First-principles data

Within r²SCAN, NiAu5 intermetallic [C2/m] is found to have a unit-cell parameter b of 2.956 Å, a lattice parameter c of 7.481 Å, a mass density of 17.58 g/cm3, an average nearest-neighbour interatomic distance of 2.704 Å and a conventional unit cell angle β of 112.6 deg. Within GGA-PBEsol, KTlHg2Sb2 [P-3m1] is found to have an elastic stiffness constant C44 of 12.11 GPa, a νH of 0.282, a polycrystalline longitudinal elastic wave velocity vl of 2.345 km s⁻¹, a transverse elastic wave velocity in the polycrystal of 1.292 km s⁻¹ and a Debye temperature from elastic constants of 135.4 K. WNb3C2N2 [P3m1] was studied in SevenNet-l3i5 (machine-learned potential), where its bulk modulus K equals 288 GPa. Within GGA-PBEsol, zirconium tantalum germanide (Zr5TaGe4) [P4/m] (+2% equibiaxial strain in (001)) (remark: doubtful: the k-mesh, or the interpolation on it, may be too coarse) is found to have a density of states within about 0.2 eV of the Fermi energy of 0.623 states/eV per atom. sodium lithium gallium fluoride (Na2LiGaF6) [Fm-3m] was studied in PET-MAD-S 1.6 (machine-learned potential), where its polycrystalline longitudinal elastic wave velocity vl equals 5.593 km s⁻¹, its transverse elastic wave velocity in the polycrystal equals 3.178 km s⁻¹ and its Debye temperature from elastic constants equals 470.3 K. ruthenium silicide (Ru8Si) [I4/mmm] was studied in GGA-PBEsol, where its density of states within about 0.2 eV of the Fermi energy equals 0.917 states/eV per atom, its isotropic shear modulus μ (Hill approximation) equals 149.9 GPa, its aggregate Young's modulus Y (VRH) equals 387.6 GPa, its elastic stiffness constant C11 equals 505.4 GPa, its elastic stiffness constant C12 equals 218.2 GPa and its elastic stiffness constant C13 equals 214.8 GPa. As measured, BaNb2O6 (C2221) has a band gap of 3.84 eV (powder, diffuse reflectance). barium niobium oxide (BaNb2O6) [Pmma] was studied in HSE, where its theoretical Eg equals 3.2 eV. Within PBEsol+DMFT, Ba3Fe2GeO9 [P-3m1] (on the lattice of Ba3Fe2SnO9) is found to have a long-time d-shell moment in the paramagnet (maximum over sites) of 3.961 μ_B and a largest instantaneous d-shell magnetic moment of 4.099 μ_B. Al2Ga2S5Se [C2] (+1.5% equibiaxial strain in (001)) was studied in Hartree-Fock, where its theoretical Eg equals 8.2 eV. Hf4TiV [Amm2] was studied in GGA-PBEsol, where its formation enthalpy equals 0.1 eV per atom. CoAl6 intermetallic [R-3m] was studied in PET-OMat-S (machine-learned potential), where its isotropic shear modulus μ (Hill approximation) equals 32.18 GPa, its aggregate Young's modulus Y (VRH) equals 86.35 GPa, its elastic stiffness constant C11 equals 138.7 GPa, its elastic stiffness constant C12 equals 69.81 GPa, its elastic stiffness constant C13 equals 65.05 GPa and its elastic stiffness constant C33 equals 140.3 GPa. Within r²SCAN, lanthanum cobalt nickel arsenide (LaCoNiAs2) [P4/nmm] is found to have a cell volume per atom of 17 Å³ per atom. Within optB86b-vdW, Co3Si [Pm-3m] (spins ferromagnetic) is found to have a total magnetic moment per atom of 0.2 Bohr magnetons per atom. Within MACE-MPA-0 (machine-learned potential), MnPt7 intermetallic [I4/mmm] is found to have a cell volume per atom of 15 Å³ per atom. Sc4InSeS2 [P2/m] was studied in r²SCAN, where its density of states within about 0.2 eV of the Fermi energy equals 0.463 states/eV per atom, its isotropic shear modulus μ (Hill approximation) equals 47.44 GPa, its aggregate Young's modulus Y (VRH) equals 119.8 GPa, its νH equals 0.263, its polycrystalline longitudinal elastic wave velocity vl equals 5.705 km s⁻¹ and its transverse elastic wave velocity in the polycrystal equals 3.235 km s⁻¹. Within HSE06+D3, TiP2O6F2 [P-3] (at 1.5 GPa) is found to have a cell volume per atom of 12 Å³ per atom. niobium nickel silicide (NbNiSi3) [Cmmm] (uniaxially strained by +1.6% along [001]) was studied in HSE, where its density of states within about 0.2 eV of the Fermi energy equals 0.397 states/eV per atom, its strain-induced change in total energy equals 2.480 meV atom⁻¹ and its uniaxial stress σ (positive in tension) equals 3.575 GPa. Fe3Pt2Ni3 intermetallic [P-4m2] was studied in SevenNet-l3i5 (machine-learned potential), where its elastic stiffness constant C44 equals 71.43 GPa, its νH equals 0.371, its polycrystalline longitudinal elastic wave velocity vl equals 4.467 km s⁻¹, its transverse elastic wave velocity in the polycrystal equals 2.024 km s⁻¹ and its Debye temperature from elastic constants equals 294.3 K. Within PET-OMat-S (machine-learned potential), nickel silver arsenide (NiAgAs) [F-43m] is found to have a polycrystalline longitudinal elastic wave velocity vl of 3.838 km s⁻¹, a transverse elastic wave velocity in the polycrystal of 0.987 km s⁻¹ and a Debye temperature from elastic constants of 131.1 K. Within DFT-LDA, C6H22Br4N2Sn [P-1] is found to have a reciprocal of the direction-averaged inverse hole effective mass of 2.670 m_0. Fe5PtNi2 intermetallic [I4/mmm] was studied in GGA-PBEsol, where its density of states within about 0.2 eV of the Fermi energy equals 0.921 states/eV per atom, its DOS spin polarization near EF equals -52.86 % and its largest on-site spin moment equals 2.632 μ_B. Within GGA-PBEsol, Nb2V2Pt intermetallic [P2/m] is found to have a cell volume per atom of 15 Å³ per atom. Within r²SCAN, barium aluminum oxide (BaAl4O7) [C2/c] is found to have a theoretical Eg of 4.3 eV. Within HSE, FePt4Zn intermetallic [P4/mmm] is found to have a density of states within about 0.2 eV of the Fermi energy of 0.369 states/eV per atom, a DOS spin polarization near EF of -25.63 % and a largest on-site spin moment of 3.550 μ_B. Within r2SCAN+D3(BJ), WTiS2Se2 [P-6m2] (+2.4% equibiaxial strain in (0001)) is found to have a strain component in the direction normal to (0001) of -0.915 %. Within SevenNet-l3i5 (machine-learned potential), PdTl6 [P4/mmm] is found to have a formation enthalpy of 0.0 eV per atom. Experiment gives SiP (Cmc21) a band gap of 1.71 eV. orthorhombic SiP was studied in CAM-B3LYP (remark: doubtful: the k-mesh, or the interpolation on it, may be too coarse), where its theoretical Eg equals 5.4 eV. Experiment gives HgS (P3121) a band gap of 2.0 eV (red form). Within HSEsol, HgS [P63/mmc] is found to have a theoretical minimum direct energy gap of 0.325 eV. Within r2SCAN+D3(BJ), In4SSeTe4 [Cm] is found to have an average nearest-neighbor distance at the 6-coordinate In site of 2.965 Å. Fe10SnPb intermetallic [C2/m] was studied in r²SCAN, where its cell volume per atom equals 13 Å³ per atom. InSbSe2 [R-3m] was studied in HSE (remark: doubtful: it includes the strain energy of another functional's geometry), where its formation enthalpy equals -0.3 eV per atom. In the lab, VGe2 (P6222) shows a = 4.806, c = 6.634 Å (C40 (CrSi2 type), metastable, synthesized at high pressure, X-ray powder diffraction). vanadium germanide (VGe2) [P6222] was studied in r²SCAN, where its unit cell dimension a equals 4.777 Å, its lattice parameter c equals 6.563 Å, its mass density equals 7.536 g/cm3, its average nearest-neighbour interatomic distance equals 2.584 Å, its minimum first-shell distance around V equals 2.588 Å and its maximum first-shell V–neighbour separation r_max equals 2.765 Å.